First-principles data

When HfZr3O8 in P-4m2 is calculated with GW (G0W0@PBE), the calculated bandgap is 5.69 eV.
When Hf<sub>4</sub>C<sub>3</sub>N in R-3m ((0001) plane strained biaxially by -0.5%) is calculated with AM05, the calculated bandgap is 0.00 eV.
When WMoSe2Te2 in P-6m2 (+2% uniaxial strain along [11-20], other dimensions held) is calculated with HSE06@PBE, the calculated bandgap is 1.16 eV.
Experimentally, unstrained LiNbO3 (R3c) has a band gap of 3.88 eV (UV absorption edge). We ran AM05 on paraelectric lithium niobate ((0001) plane strained biaxially by -1%) and found that its calculated bandgap is 2.38 eV.